crystal & space group & system & theory & result & experimental value \\
\hline
monoclinic cadmium manganese sulfide CdMnS$_2$ & Cm, #8 & -1.2% uniaxial strain parallel to [100] & PBE & lattice constant a 6.884 Å; lattice constant b 4.097 Å; lattice constant c 7.027 Å; density 4.091 g/cm³; mean distance to the nearest neighbour 2.433 Å; shortest distance from Cd to its first shell of neighbours 2.535 Å & - \\
orthorhombic Fe$_4$Ni intermetallic & Fmmm, #69 & - & PBEsol & lattice constant a 2.835 Å; lattice constant b 3.906 Å; lattice constant c 19.57 Å; density 8.646 g/cm³; mean distance to the nearest neighbour 2.410 Å & - \\
rock-salt magnesium sulfide & Fm$\bar{3}$m, #225 & - & PBEsol & lattice constant a 5.178 Å; density 2.696 g/cm³; mean distance to the nearest neighbour 2.589 Å; shortest distance from S to its first shell of neighbours 2.589 Å; longest distance from S to its first shell of neighbours 2.589 Å & a = 5.2 Å (298 K, X-ray powder diffraction), density 2.68 g/cm³ (cubic, 298 K) \\
orthorhombic ordered CdS$_{0.5}$Se$_{0.25}$Te$_{0.25}$ & Pmm2, #25 & under an applied pressure of 1.5 GPa & rev-vdW-DF2 & lattice constant a 3.837 Å; lattice constant b 3.935 Å; lattice constant c 12.54 Å; density 6.319 g/cm³; mean distance to the nearest neighbour 2.696 Å; shortest distance from Se to its first shell of neighbours 2.771 Å & - \\